First-principles data

According to optB88-vdW, MgZnO2 [P-4m2] (biaxially strained by +2.4% in the (001) plane) has a calculated smallest valence-to-conduction band gap at the same k-point of 1.998 eV. As measured, MgZnO2 (alloy, P63mc) has a band gap of 4.5 eV (film).
According to DFT-LDA, Ga2AlN3 [P3m1] (P3m1 ordered phase, 17% dissimilar pairs) has a calculated smallest valence-to-conduction band gap at the same k-point of 2.291 eV. Experiment gives Ga2AlN3 (alloy, P63mc) a band gap of 4.09 eV (film, photoluminescence peak).
At the HSE06@PBE level, K2SrH2Cl2 [P4/mmm] (at a pressure of 4 GPa) shows a calculated smallest valence-to-conduction band gap at the same k-point of 3.731 eV.
According to HSE06 hybrid DFT, Zr3Si3N8 [P-6] has a calculated smallest valence-to-conduction band gap at the same k-point of 3.242 eV.
At the r2SCAN meta-GGA level, 6H-SiC (P63mc (form 2) before relaxation) shows a calculated smallest valence-to-conduction band gap at the same k-point of 3.556 eV. In the lab, SiC (3C, F-43m) shows a smallest direct gap of 6.0 eV (298 K).
At the HSEsol level, GaY3N4 [P3m1] shows a calculated smallest valence-to-conduction band gap at the same k-point of 2.134 eV.
At the rev-vdW-DF2 level, cubic TlI shows a calculated smallest valence-to-conduction band gap at the same k-point of 1.947 eV. Experimentally, TlI (Cmcm) has a band gap of 2.87 eV (single crystal, 2 K, polarised reflectance).
At the GW (G0W0 from PBE) level, LiI [P63mc] (biaxially strained by +1.2% in the (0001) plane) shows a calculated smallest valence-to-conduction band gap at the same k-point of 6.347 eV. Experimentally, LiI (P63mc) has an optical gap of 6.12 eV (film, exciton spectrum).